DFT results

Ti₃V₂Si₃ [#193], +3% (101̄0) biaxial strain, out-of-plane dimension fixed
functional: DFT (r2SCAN)
calculated band gap: 0.0 eV

ordered Hg₀.₅Zn₀.₅Se [#3], same cell size and shape as HgZnS₂
functional: DFT-PBEsol
calculated band gap: 0.0 eV

Janus SnSSe [#156]
functional: GW (G0W0@PBE)
calculated band gap: 1.3 eV
measured: SnSSe (alloy, P-3m1): band gap = 1.59 eV (nanostructure, diffuse reflectance)

Na₂LiSbO₄ [#187], biaxially strained by -1% in the (0001) plane
functional: r2SCAN+D3(BJ)
calculated band gap: 0.0 eV

TaSn2S4Se2 [P3m1], on the lattice of VSn2S4Se2
functional: optB86b-vdW
calculated band gap: 0.0 eV

ZnV2O6 [C2/m], +2.4% biaxial strain in the (100) plane
functional: DFT-PBE
remark: doubtful: this method may have relaxed the cell to another structure than the given one
calculated band gap: 2.4 eV
measured: ZnV2O6 (C2): optical gap = 2.09 eV (from a Tauc plot for an indirect gap, at an unstated temperature, by diffuse reflectance, on a powder)

ordered Hg₀.₅Zn₀.₅Te [#160], biaxially strained by +1% in the (0001) plane
functional: DFT-PBEsol
calculated band gap: 0.0 eV

SnO (stannous oxide) [#64]
functional: DFT (r2SCAN)
calculated band gap: 1.6 eV
measured: SnO (P4/nmm): band gap = 0.7 eV

Nb (niobium metal) [#139]
functional: DFT (LDA)
calculated band gap: 0.0 eV
measured: Nb (phase not stated): band gap = 0 eV (a metal, no gap)

Sr₂TiNbO₆ [#123], uniaxially strained by +0.8% along [100]
functional: DFT-PBE
calculated band gap: 0.0 eV

BaCaTiZrO6 [F-43m]
functional: TPSS
calculated band gap: 2.5 eV

KLiTa2O6 [R3], -1.2% biaxial strain in the (0001) plane
functional: HSE06@PBE
calculated band gap: 4.7 eV